CKN in Cc by DFT (r2SCAN) => DOS effective mass m_d* of the conduction band 1.0 m₀, electron effective density of states (Nc) at 300 K 2.6e+19 cm^-3, energy separation between the two lowest conduction bands 1.25 eV, hole effective mass m_p* 12 m₀, valence-band density-of-states effective mass 21 m₀, valence-band effective DOS at 300 K 2.3e+21 cm^-3
Au5Mg6Ni in Cmmm by DFT (r2SCAN) => wavelength of the dip in R(λ) 740 nm, reflectivity at the bottom of the spectral dip 76 %
NiPdPtSn in P4/nmm by DFT (r2SCAN) => ⟨q_Bader⟩(Ni) 0.07 e, ⟨q_Bader⟩(Pd) -0.22 e, ⟨q_Bader⟩(Pt) -0.72 e, ⟨q_Bader⟩(Sn) 0.86 e
OPb2Ti6 in P-3m1 by DFT (r2SCAN) => plasma frequency 2.13 eV, root mean square (RMS) electron velocity on the Fermi surface 1.93 ×10⁵ m/s, product of electrical resistivity ρ and carrier mean free path λ 22.1 ×10⁻¹⁶ Ω m², min. plasma freq. 1.75 eV, Drude plasma energy (maximum over directions) 2.74 eV, product of resistivity and electron mean free path along the most favourable axis 13.9 ×10⁻¹⁶ Ω m²
Al4Ca2InZn3 in P-4m2 by DFT (r2SCAN) => imaginary dielectric function ε_2 (interband only) at 3 eV 23, imaginary dielectric function ε_2 (interband only) at 5 eV 4.7
Sr2AgCl6 in P21/c by r2SCAN+rVV10 => net spin moment 0.11 μB/atom
HfTe5 in Cmcm by hybrid DFT (HSE06) => computed SOC-corrected band gap 0.00 eV [experiment: band gap 0.02 eV (single crystal, Arrhenius fit of resistance)]
rock-salt BrCs by r2SCAN+rVV10 => conduction-band effective mass 0.39 m₀
Al8La3Sr in P3m1 by DFT (r2SCAN) => electron occupation of the 5d subshell per lanthanum atom 2.4, barycentre of the filled part of the La 5d band referenced to the Fermi energy -1.96 eV, electron occupation of the 4f subshell per lanthanum atom 0.2, barycentre of the filled part of the La 4f band referenced to the Fermi energy -1.27 eV, electron occupation of the 3p subshell per aluminum atom 2.1, barycentre of the filled part of the Al 3p band referenced to the Fermi energy -2.65 eV
AlGa2SrZn in I-4m2 by DFT (r2SCAN) => reflectivity at 450 nm 54 %, reflectivity at 550 nm 58 %, reflectivity at 633 nm 51 %, reflectivity at 650 nm 50 %
AsBa2PSn in P2_1/m by r2SCAN+rVV10 shifted to the HSE06 gap => computed absorption onset energy minus bandgap 0.20 eV, photon energy hν at the 10 per micron onset of direct absorption 1.88 eV, direct optical absorption coefficient α at λ = 589 nm 22 per μm, ideal solar cell efficiency η (thickness L = 0.5 μm, direct absorption) 10.6 %
LaRhIrO6 in P-31c by r2SCAN+SOC => magnetocrystalline anisotropy K 22.7 MJ/m³, magnetic anisotropy energy (MAE) 8.6 meV per magnetic atom